Simulation summary

When Cs5ClI4 (Immm) is calculated with HSE, the volume is 56.4 Å³/atom. When AlCr2B (P63/mmc) is calculated with LDA, the volume is 10.9 Å³/atom. When SrBaSe2O6 (R-3) is calculated with HISS, the volume is 17.8 Å³/atom. We ran PET-MAD-S 1.6 (machine-learned potential) on Rh2SrAs2 (P3221) and found that its volume is 20.7 Å³/atom. We ran HISS on HfVZnGa (F222) and found that its volume is 15.8 Å³/atom. When BeZn2STe2 (P63mc) is calculated with GGA-PBEsol, the volume is 23.0 Å³/atom. When Mg2HgZn5Te8 (P3m1) is calculated with HSE, the volume is 30.9 Å³/atom. We ran r²SCAN on LaPdZnGe2 (I-4m2) (+1% biaxial strain in the (110) plane) and found that its volume is 19.6 Å³/atom. When Ga2Sc6O (Fm-3m) is calculated with LDA, the volume is 17.3 Å³/atom. When GaCsSe2 (C2/c) is calculated with PET-OMat-S+D3(BJ) (machine-learned potential), the volume is 33.8 Å³/atom. We ran GAM on CuNiSb2 (P-3m1) and found that its volume is 19.2 Å³/atom. Measurements on it find a volume of 18.26 Å³/atom (diffraction). We ran rev-vdW-DF2 on rhombohedral tungsten disulfide (under an applied pressure of 0.5 GPa) and found that its volume is 17.8 Å³/atom. Experiment gives WS2 (R3m) at ambient pressure a volume of 17.74 Å³/atom (diffraction).